Calculations on BH2N [#96] (0.5 GPa) with rVV10 (remark: without LO-TO splitting) yield a highest-frequency Γ mode without LO–TO splitting of 3475 cm⁻¹. In the lab, BH2N (P43212) at ambient pressure shows a highest zone-centre phonon of 3442 cm⁻¹ (105 K, ATR infrared spectroscopy).

Calculations on USnS [P4/nmm] with MACE-MPA-0 (machine-learned potential) (remark: without LO-TO splitting) yield a highest-frequency Γ mode without LO–TO splitting of 223 cm⁻¹.

With PET-OMat-S (machine-learned potential), we obtain for Cu2Ga5Ti [#139] (remark: without LO-TO splitting) a highest-frequency Γ mode without LO–TO splitting of 230 cm⁻¹.

With MACE-MPA-0+D3(BJ) (machine-learned potential), we obtain for O6RuSrTe [#149] (remark: without LO-TO splitting) a highest-frequency Γ mode without LO–TO splitting of 601 cm⁻¹.

With PET-OMat-S (machine-learned potential), we obtain for CdSe5Sn4 [#166] (remark: without LO-TO splitting) a highest-frequency Γ mode without LO–TO splitting of 155 cm⁻¹.

Calculations on FeIrNiV [#47] with MACE-MPA-0 (machine-learned potential) (remark: without LO-TO splitting) yield a highest-frequency Γ mode without LO–TO splitting of 247 cm⁻¹.

With PET-OMat-S (machine-learned potential), we obtain for AlRhRuTi [#216] (remark: without LO-TO splitting) a highest-frequency Γ mode without LO–TO splitting of 310 cm⁻¹.

Calculations on CIn6N2 [#12] with MACE-MPA-0 (machine-learned potential) (remark: without LO-TO splitting) yield a highest-frequency Γ mode without LO–TO splitting of 370 cm⁻¹.